VASP (PBEsol with hybrid band edges) run on GaAs, doped with 10^18.35 cm⁻³ Be, grown at 1000 °C with anion share 0.4 finished: log10 of the holes per cm³ = 18.35, log10 of the compensating charge per cm³ = 15.08, supersaturation = -0.940 eV
r2SCAN+rVV10 run on Sr3Sc2O5Cl2 (space group I4/mmm, No. 139) finished: formation energy = -3.44 eV/atom
HSE06 run on GeClF3 (space group R3m, No. 160) finished: calculated least direct gap = 6.33 eV
r2SCAN run on CaY2S4 (space group Fd-3m) finished: density = 3.04 g/cm³, energy above competing phases = 43 meV/atom, cohesive energy = 5.54 eV/atom; vs observed: CaY2S4 (Yb3S4 type, Pnma): density 3.48 g/cm³ (low-temperature modification, X-ray)
Our DFT code (PBE-D4) run on Mg(pyrazine)[Pt(CN)4] at −1.1% strain finished: binding of SO2 = 69.6 kJ/mol, binding of CO2 = 39.8 kJ/mol, density = 1.69 g/cm³, largest sphere that passes = 4.0 Å
r2SCAN+rVV10 run on VW (space group Cmmm, No. 65) finished: density = 13.46 g/cm³, cohesive energy = 6.73 eV/atom, states at Fermi level = 0.92 per eV per atom
r2SCAN run on LaScSe3 (space group Pnma, No. 62) finished: density = 5.39 g/cm³, energy above competing phases = -10 meV/atom, cohesive energy = 5.29 eV/atom
RPBE run on cubic nickel diarsenide, (1 0 0) surface plane finished: adsorption energy of Cl by RPBE = -0.11 eV
r2SCAN run on CrB-type ZrPd finished: net magnetic moment = 0.00 μB/atom
r2SCAN+rVV10 run on Li2SnPoO6 (space group R3, No. 146) finished: calculated band gap = 1.48 eV
r2SCAN run on CuCd7Rh15TiO32 (space group R3m) finished: formation energy = -1.15 eV/atom
r2SCAN+rVV10 run on BaAgAs (space group P4/nmm, No. 129), (0 0 1) surface plane finished: work function = 1.66 eV
r2SCAN run on La2MgPd2 (space group P4/mbm, No. 127), (3 1 0) surface plane finished: work function = 3.13 eV
r2SCAN+rVV10 run on ThTe (space group Fm-3m), (100) surface finished: surface energy = 0.68 J/m2
r2SCAN+rVV10 run on TlGeSbTe3 (space group P3m1, No. 156) finished: formation energy = -0.17 eV/atom
r2SCAN run on β-TaON (space group P21/c) finished: electronic permittivity by r2SCAN = 7.91
a hybrid's calculation of manganese's light (HSE06 ΔSCF on r2SCAN+U's structure, scaled to measurement) run on MgMoO4·H2O (space group C2/c, No. 15) finished: energy of Mn²⁺'s emission = 1.47 eV
r2SCAN run on Ir6Sn3B2Sb2 (space group P-62m, No. 189) finished: density = 13.59 g/cm³, energy above competing phases = 109 meV/atom, cohesive energy = 5.61 eV/atom, states at Fermi level = 0.38 per eV per atom
r2SCAN+rVV10 run on BiZnO2Cl (space group P21/m, No. 11) finished: mean electron effective mass = 1.00 m_e
RPBE run on AcCuPb (space group P63/mmc, No. 194), (10-12) surface plane finished: adsorption energy of C by RPBE = 2.62 eV
r2SCAN run on Nb2SnB (space group P63/mmc) finished: density = 7.98 g/cm³, energy above competing phases = 29 meV/atom, cohesive energy = 6.06 eV/atom, states at Fermi level = 0.51 per eV per atom
r2SCAN run on VO(BO3) (space group P3, No. 143) finished: electronic permittivity by r2SCAN = 2.68
r2SCAN run on ZrP2O7 (zirconium pyrophosphate) (space group Pnnm, No. 58) finished: volume = 15.7 Å³/atom; vs observed: ZrP2O7 (Pbca): volume 14.01 Å³/atom (diffraction)
VASP (PBEsol with hybrid band edges) run on 375 °C-annealed GaP with a GaAs content of 20% and mercury doping of 10^19.2 cm⁻³ (growth conditions: 900 °C, anion share 0, 10^−1.5 bar hydrogen) (remark: in holes, at the solubility limit) finished: log10 of the doping limit per cm³ = 16.48